[GGA-PBEsol] orthorhombic B5N3P2 in Imm2 (remark: without LO-TO splitting): highest-frequency Γ mode without LO–TO splitting = 1061 cm⁻¹
[r²SCAN] monoclinic AlGaP2 in C2/m, at 2 GPa (remark: without LO-TO splitting): highest-frequency Γ mode without LO–TO splitting = 483 cm⁻¹
[r²SCAN] monoclinic Al4Au4LaSc2Y in C2/m, on the lattice of LaYSc2Au4Ga4 (remark: without LO-TO splitting): highest-frequency Γ mode without LO–TO splitting = 343 cm⁻¹
[r²SCAN] tetragonal CoSc2 in I4/mcm (remark: without LO-TO splitting): highest-frequency Γ mode without LO–TO splitting = 254 cm⁻¹
[r²SCAN] tetragonal Ir2RhV in P4/mmm, +2% biaxial strain in the (110) plane (remark: without LO-TO splitting): highest-frequency Γ mode without LO–TO splitting = 203 cm⁻¹
[r²SCAN] Pt4SiGe in Imma (remark: without LO-TO splitting): highest-frequency Γ mode without LO–TO splitting = 452 cm⁻¹
[r²SCAN] hexagonal Ba2Ga3Si in P6/mmm (remark: without LO-TO splitting): highest-frequency Γ mode without LO–TO splitting = 312 cm⁻¹
[GGA-PBEsol] rhombohedral Al4P3Sb in R3m (remark: without LO-TO splitting): highest-frequency Γ mode without LO–TO splitting = 436 cm⁻¹
[r²SCAN] orthorhombic AlAs2In3P2 in Amm2 (remark: without LO-TO splitting): highest-frequency Γ mode without LO–TO splitting = 361 cm⁻¹
[HSE06] cubic MnNi3S4 in P-43m (remark: without LO-TO splitting): highest-frequency Γ mode without LO–TO splitting = 450 cm⁻¹
[GGA-PBEsol] Ge3Si3C2 in Cm (remark: without LO-TO splitting): highest-frequency Γ mode without LO–TO splitting = 743 cm⁻¹
[r²SCAN] 15R-CSi, +0.8% biaxial strain in the (11-20) plane (remark: without LO-TO splitting): highest-frequency Γ mode without LO–TO splitting = 928 cm⁻¹ [experiment: unstrained CSi (15R, R3m): highest zone-centre phonon = 965 cm⁻¹ (Raman)]
[SevenNet-0 (machine-learned potential)] antifluorite Li2Te (remark: without LO-TO splitting): highest-frequency Γ mode without LO–TO splitting = 240 cm⁻¹
[rVV10] trigonal S2Se4TiZr2 in P3m1 (remark: without LO-TO splitting): highest-frequency Γ mode without LO–TO splitting = 312 cm⁻¹
[HSE06] tetragonal AgHf2Pd3 in P4mm, +1% uniaxial strain along [001] (remark: without LO-TO splitting): highest-frequency Γ mode without LO–TO splitting = 183 cm⁻¹
[r²SCAN+D4] trigonal Al4As3In2P3 in P3m1, on the lattice of Ga2Al4P3As3 (remark: without LO-TO splitting): highest-frequency Γ mode without LO–TO splitting = 503 cm⁻¹
[GGA-PBEsol] tetragonal Al2GaIn2P5 in I-4m2, +0.75% shear strain between [110] and [001] (remark: without LO-TO splitting): highest-frequency Γ mode without LO–TO splitting = 434 cm⁻¹
[r²SCAN] tetragonal Cu2HfS4Zn in I-42m, +1.6% biaxial strain in the (001) plane (remark: without LO-TO splitting): highest-frequency Γ mode without LO–TO splitting = 368 cm⁻¹
[HISS] orthorhombic Al2La2O2SSe3 in Pmc21 (remark: without LO-TO splitting): highest-frequency Γ mode without LO–TO splitting = 831 cm⁻¹
[GGA-PBEsol] cubic BaZrO3 in Pm-3m, +1% uniaxial strain along [001] (remark: without LO-TO splitting): highest-frequency Γ mode without LO–TO splitting = 510 cm⁻¹ [experiment: unstrained BaZrO3 (cubic perovskite, Pm-3m): highest zone-centre phonon = 516 cm⁻¹ (single crystal, infrared reflectivity with Kramers-Kronig analysis)]
[GGA-PBEsol] hexagonal close-packed Ru, +3% uniaxial strain along [0001] (remark: without LO-TO splitting): highest-frequency Γ mode without LO–TO splitting = 222 cm⁻¹
[GGA-PBEsol] HfZr3Zn2 in P4mm (remark: without LO-TO splitting): highest-frequency Γ mode without LO–TO splitting = 192 cm⁻¹
[HSE06] rhombohedral Cd4STe4Zn in R3m (remark: without LO-TO splitting): highest-frequency Γ mode without LO–TO splitting = 271 cm⁻¹
[GGA-PBEsol] GaNbO4 in C2/m, +1.5% biaxial strain in the (001) plane, other dimensions held (remark: without LO-TO splitting): highest-frequency Γ mode without LO–TO splitting = 882 cm⁻¹